Computed values

* antifluorite sodium selenide: N12 average volume per atom 25.8 Å³ per atom [experiment: volume = 26.31 Å³/atom (diffraction)]
* Mg₃AgAl₃Ge₂ (space group P-62m): DFT (PBEsol) resistivity ρ at 300 K 19.2 μΩ cm
* Ta2VFe2Co (space group C2/m): DFT (PBEsol) Ta₂VFe₃–Ta₂VCo₃ mixing energy (R-3m endmembers as reference) -1.157 meV/atom, Hill-averaged Poisson ratio 0.309, isotropic aggregate VP 5.668 km/s, isotropic aggregate VS 2.981 km/s, ΘD (elastic) 424.1 K
* NbS₂Cl₂ (space group C2/m), on the lattice of NbSe2Cl2: HSE06+D3(BJ) theoretical Eg 2.41 eV [experiment: unstrained NbS2Cl2 (C2/m): band gap = 1.89 eV (single crystal, 298 K, indirect, optical absorption)]
* Hg₃BeSe₂Te₂ (space group R3m): PET-MAD-S 1.6 (machine-learned potential) elastic tensor component C11 46.60 GPa, elastic tensor component C12 46.83 GPa, elastic tensor component C13 33.60 GPa, elastic tensor component C33 93.66 GPa, elastic tensor component C44 14.46 GPa
* Nb2GeC MAX phase (space group P63/mmc), on the lattice of Nb2AuC: PET-OMat-S (machine-learned potential) lowest ω_opt(Γ) (< 0 if imaginary) 66.09 cm-1
* gamma-CuTi-type TiAg, +2.4% shear strain between [100] and [001]: MACE-MPA-0 (machine-learned potential) strain energy 1.715 meV/atom, shear component of the stress tensor 1.300 GPa
* Fe₂Co (space group P-3m1), +3% biaxial strain in the (0001) plane, other dimensions held: PET-OMat-S (machine-learned potential) strain energy 27.32 meV/atom, mean in-plane stress (negative in compression) 12.22 GPa
* CdPbS₂ (space group R3m), on the lattice of CdHgS2: DFT (PBEsol) (remark: without LO-TO splitting) top zone-centre optical mode 339 cm-1
* W₂Al₂S₅O₃ (space group P1): DFT (LDA) (remark: doubtful: it includes the strain energy of another functional's geometry) WAlO₄–WAlS₄ mixing energy (P21/c endmembers as reference) 104.7 meV/atom
* ordered CaMgAu₂Al₀.₅Ga₀.₅ (space group C222): hybrid DFT (HSE06) E_f -0.60 eV/atom
* Sc2HfN2 (space group Immm): r2SCAN+rVV10 electronic density of states near the Fermi level (within about 0.2 eV) 0.480 states/eV per atom
* BAlAs₂ (space group Pmm2), +3% biaxial strain in the (001) plane, other dimensions held: DFT (LDA) (remark: doubtful: the gap is so narrow that the bands may be crossed or inverted) theoretical Eg 0.06 eV
* Sc₃RhIn₂ (space group P4/mmm): hybrid DFT (HSE06) E_f -0.76 eV/atom
* ordered In₀.₂₅Al₀.₇₅As₀.₂₅Sb₀.₇₅ (space group R3m): PET-OMAD-S (machine-learned potential) bulk elastic modulus 50 GPa
* ordered Mg₀.₇₅Zn₀.₂₅Se (space group P-43m): MACE-MPA-0 (machine-learned potential) (remark: without LO-TO splitting) top zone-centre optical mode 268 cm-1
* FeIr3 (space group P63/mmc): PET-OMat-S (machine-learned potential) (remark: not the ground state) E_f -0.05 eV/atom
* ordered NbSi₀.₂₅Ge₀.₇₅Se (space group I-42m): DFT (r2SCAN) (remark: doubtful: it includes the strain energy of another functional's geometry) NbSiSe–NbGeSe mixing energy (P4/nmm endmembers as reference) -16.30 meV/atom
* VMoN (space group P4/nmm): HISS electronic density of states near the Fermi level (within about 0.2 eV) 0.341 states/eV per atom
* SrCu₄In (space group F-43m), on the lattice of CaCu4In: MS-PBEl electronic density of states near the Fermi level (within about 0.2 eV) 0.440 states/eV per atom
* ZrRuFePb (space group F-43m): DFT (PBEsol) (remark: without LO-TO splitting) top zone-centre optical mode 208 cm-1
* KRhSe₂ (space group R3m), +3% biaxial strain in the (0001) plane: rev-vdW-DF2 strain energy 15.33 meV/atom, mean in-plane stress (negative in compression) 3.371 GPa
* CrWMo₂Pt₈ (space group I4/mmm): TPSS (remark: doubtful: it includes the strain energy of another functional's geometry) E_f -0.30 eV/atom
* BaSrScNbO₆ (space group Cm), +1% biaxial strain in the (001) plane, other dimensions held: evGW@r2SCAN theoretical direct band gap 5.228 eV
* ordered Mg₀.₅Zn₀.₅S (space group R3m), on the lattice of MgZnSe2: DFT (PBEsol) lowest ω_opt(Γ) (< 0 if imaginary) 84.68 cm-1
* Ga₄GeSb₂Te (space group I-42m): r2SCAN+D3(BJ) theoretical Eg 0.58 eV
* ordered LiMg₀.₅Cd₀.₅Sb (space group P-4m2): DFT (LDA) theoretical Eg 0.73 eV
* CsKCaH4 (space group I4mm): DFT (r2SCAN) E_f -0.43 eV/atom
* LiLa₂FeO₆ (space group R-3): DFT (r2SCAN) (remark: not the ground state) average volume per atom 11.2 Å³ per atom
* Ti3TaNb2W3Al3 (space group Imm2): hybrid DFT (HSE06) E_f -0.24 eV/atom
* ScZrRuCo (space group P4mm), +1.2% biaxial strain in the (100) plane: hybrid DFT (HSE06) (remark: without LO-TO splitting) top zone-centre optical mode 310 cm-1
* NaCl-type zinc selenide, +3% biaxial strain in the (001) plane, other dimensions held: WC electronic density of states near the Fermi level (within about 0.2 eV) 0.393 states/eV per atom, ⟨vF⟩ 4.498 10⁵ m/s